Calculated properties

| Compound | Symmetry | experiment | Method | Cell volume per atom [Å³ per atom] |
|---|---|---|---|---|
| FePdNi | Imm2, No. 44 | - | LDA | 11.9 |
| 2-MnP4 | - | volume = 14.61 Å³/atom (diffraction) | MACE-MPA-0 (machine-learned potential) | 14.3 |